Calculated properties

Calculations on V(Ge)⁰ in orthorhombic TaNiGe (space group Pnma) (Ge-rich limit) with r²SCAN (remark: ends as Ni on Ge's site, 4.4 Å from a vacancy of Ni) yield a change in total magnetic moment of 0.0 Bohr magnetons.

With r²SCAN, we obtain for lanthanum monosulfide in contact with silicon (111) an interfacial energy γ of 0.86 J m⁻².

Calculations on trigonal SrB₁₂H₁₂ (space group P31c) (at T = 600 K) with r²SCAN yield a κ_ph of 0.91 W m-1 K-1, an isotope-pure lattice thermal conductivity (LTC) of 0.92 W m-1 K-1, a κ_L at 100 nm grain size of 0.83 W m-1 K-1, a phonon thermal diffusivity D_ph of 0.33 mm²/s and an anharmonic linewidth/frequency (heat-capacity-weighted, %) of 2.0.

With r2SCAN with HSE06 band edges, we obtain for Cl(O) in triclinic BaV₈O₂₁ (space group P1̄) (Wyckoff position 2i (0.03, 0.82, 0.45), at the chemical potential limit that most favours the defect) (remark: further charges may be stable) a defect formation energy at mid-gap of 0.40 eV.

With r2SCAN+SOC, we obtain for hole transport in hexagonal Zn₂InGaO₅ (space group P6₃/mmc) a Seebeck coefficient at 600 K and a carrier concentration of 1e+18 cm⁻³ of 791 μV/K, a Seebeck coefficient at 600 K and a carrier concentration of 1e+19 cm⁻³ of 592 μV/K, a Seebeck coefficient at 600 K and a carrier concentration of 1e+20 cm⁻³ of 395 μV/K and a Seebeck coefficient at 600 K and a carrier concentration of 1e+21 cm⁻³ of 203 μV/K.

Calculations on Au-197 Moessbauer spectrometry of tetragonal La₅AuTe₄ (space group I4/m) with r2SCAN+rVV10 yield a quadrupole splitting ΔE_Q of Au of -2.39 mm/s, a V_zz at the Au nucleus of -22.5 ×10²¹ V/m² and an Au-site field-gradient asymmetry parameter of 0.00.

With r2SCAN+rVV10, we obtain for tetragonal RbK₂Hg₂Br₇ (space group I4/mmm) a V_zz at the Hg nucleus of -7.43 ×10²¹ V/m², a Hg-site field-gradient asymmetry parameter of 0.00, a Hg quadrupolar coupling magnitude of 69.6 MHz and a highest nuclear quadrupole resonance frequency of mercury of 34.8 MHz.

With r2SCAN+rVV10, we obtain for tetragonal Ba₂Ir₂GeSi (space group P4mm) a ρλ product along the least favorable axis of 70.5 ×10⁻¹⁶ Ω m².

Calculations on orthorhombic Rb₂Hg₂Bi (space group Immm) with r2SCAN+rVV10 yield a Hg quadrupolar coupling magnitude of 361 MHz and a highest nuclear quadrupole resonance frequency of mercury of 182 MHz.

With r2SCAN with HSE06 band edges, we obtain for Fe(Hf) in monoclinic Sr₃CaHf₄O₁₂ (space group Pm) (Wyckoff position 2c at (0.49, 0.25, 0.97), growth conditions giving the defect its lowest formation energy) a defect formation energy at mid-gap of -0.02 eV.

With r2SCAN with HSE06 band edges, we obtain for Ag(Mg) in maricite-type AgMgVO₄ (host decomposition products as atomic reservoirs) a defect formation energy at mid-gap of -0.12 eV.

Calculations on tetragonal V₇Si (space group I4/mmm) with r²SCAN yield a V_zz at the Si nucleus of 0.44 ×10²¹ V/m² and a Si-site field-gradient asymmetry parameter of 0.00.

Calculations on Fe(Hf) in amorphous HfO₂ with HSE (remark: this method failed its lab check; a learned potential made the glass) yield a σ of ε(0/-1) − E_VBM over sites of 0.21 eV and a σ of ε(-1/-2) − E_VBM over sites of 0.26 eV.

With r²SCAN, we obtain for orthorhombic Be₂PN₃ (space group Cmc2₁) an upper bound on the polarization switching barrier of 303 meV/atom, an upper bound to the double-well depth of the polar distortion of 203 meV/atom, an upper bound on the ideal switching field of 104 MV/cm and an energy of the nonpolar reference structure relative to the polar phase of 203 meV/atom.

Calculations on monoclinic Cu₂TiSe₃ (space group C2/m) with r²SCAN yield a polaron-renormalized electron effective mass of 1.5 m₀.

Calculations on orthorhombic CeHf₂MoO₈ (space group Cmmm) with r2SCAN+U shifted to the HSE06 gap yield an α_dir(589 nm) of 17 per μm.

Calculations on orthorhombic SrCa₃Mn₃TiO₁₂ (space group Amm2) with r²SCAN yield an AFM–PM transition temperature T_N of 110 K, a T_MF of 231 K, a spin wave (SW) bandwidth W_SW of 48 meV, a speed of the fastest magnons of 15 km s⁻¹ and a minimum spin-wave velocity of 8.0 km s⁻¹.

With HSE, we obtain for the V(O)–Hf(Ga) pair in monoclinic Ga₂O₃ (remark: Hf_Ga–v_O(+3) is lower with its parts further apart) a total spin moment for q = +3 of 0 Bohr magnetons.

Calculations on CuZn2GaS4 (space group I-42m) with r²SCAN yield a polaron-renormalised hole mass of 1.2 m₀.

With r2SCAN+rVV10 with HSE06 band edges, we obtain for the cubic potassium chloride (100)/rhombohedral GST124 (0001) heterojunction (remark: this method missed its lab check) an electron barrier from GeSb₂Te₄ into KCl of 3.67 eV.

With G₀W₀@r2SCAN, plus r2SCAN's shift by spin-orbit coupling, we obtain for Tl2Cu2SnS4 (space group Ibam) (on the r2SCAN structure) a computed E_g of 1.1 eV. As measured, it has a band gap of 1.4 eV (powder).

Calculations on K2Ni2NpS4 (space group C2/m) with r2SCAN shifted to the HSE06 gap yield an α_dir(589 nm) of 22 per μm.

Calculations on V(Mg)⁰ in tetragonal Mg₂TiIr₅B₂ (space group P4/mbm) (Mg-rich limit) with r²SCAN (remark: ends as Ti on Mg's site beside a vacancy of Ti) yield a ΔE_f of 2.8 eV.

With HSE06+SOC, we obtain for hole transport in trigonal YCuSeS (space group P3m1) a Seebeck coefficient at 300 K and a carrier concentration of 1e+18 cm⁻³ of 502 μV/K, a Seebeck coefficient at 300 K and a carrier concentration of 1e+19 cm⁻³ of 306 μV/K, a Seebeck coefficient at 300 K and a carrier concentration of 1e+20 cm⁻³ of 132 μV/K and a Seebeck coefficient at 300 K and a carrier concentration of 1e+21 cm⁻³ of 50 μV/K.

With r²SCAN, we obtain for Au-197 Moessbauer spectrometry of tetragonal ScPd₆Au₂ (space group P4₂/mnm) a quadrupole splitting ΔE_Q of Au of -0.99 mm/s, a V_zz at the Au nucleus of -9.28 ×10²¹ V/m² and an Au-site field-gradient asymmetry parameter of 0.11.

Calculations on orthorhombic Sc₅RhPt₂ (space group Pbam) with r²SCAN yield a V_zz at the Pt nucleus of -28.6 ×10²¹ V/m² and a Pt-site field-gradient asymmetry parameter of 0.86.

With r2SCAN+SOC, we obtain for monoclinic FrKMnCl₄ (space group P2₁/m) an E_MAE of 0.016 meV per magnetic atom.

Calculations on Bi2Te2Se (space group P21/m) with r2SCAN+rVV10 shifted to the HSE06 gap yield a direct absorption onset at α = 10 μm⁻¹ of 1.29 eV.

Calculations on monoclinic CsEu₂F₇ (space group C2/m) with r²SCAN yield a formation energy from the elements of -3.8 eV atom⁻¹.

Calculations on tetragonal Hf₄FeCo₃ (space group I4/mmm) with r2SCAN+SOC yield a μ_orb of Hf (spins ∥ c) of -0.020 Bohr magnetons and an orbital moment of Hf for a-axis magnetisation of -0.021 Bohr magnetons.

With r²SCAN, we obtain for amorphous cobalt-yttrium-silicon-phosphorus (62 at.% Co, 8 at.% Y, 6 at.% Si and 24 at.% P) (remark: a learned potential made the glass; the density missed its lab check) a mean coordination by solid-angle shells of 11.215 and a mean bond length by solid-angle shells of 2.553 Å.

Calculations on Co3Ga2Al (space group P4/mmm) with r2SCAN+SOC yield a magnetocrystalline anisotropy coefficient of -0.072 MJ/m³ and an E_MAE of -0.010 meV per magnetic atom.